crystal, symmetry, functional, calculated band gap [eV], experimental value
LaSeCl, "P63/mmc, hexagonal", HSEsol, 2.34, -
KAgPdF6, "P312, trigonal", DFT (r2SCAN), 1.48, -
Sr2Sb2O2S3, "P-1, triclinic", DD-r2SCANH with spin-orbit coupling, 2.32, "Sr2Sb2O2S3 (P21/c): band gap 2.44 eV (powder, diffuse reflectance)"
SrMnO(BO3), "Pnma, orthorhombic", r2SCAN+U+rVV10, 1.99, -
Th3Pt3Bi4, I-43d, hybrid DFT (HSE06), 1.09, -
Na2PdS2, "Cmc21, orthorhombic", HSEsol, 2.03, -
rock-salt KCl, Fm-3m, r2SCAN0, 7.57, "band gap 8.68 eV (from Wannier series limit, n=1 and 2 lines, optical exciton series)"
Y2VO4(AsO4), "I-4m2, tetragonal", hybrid DFT (HSE06), 5.06, -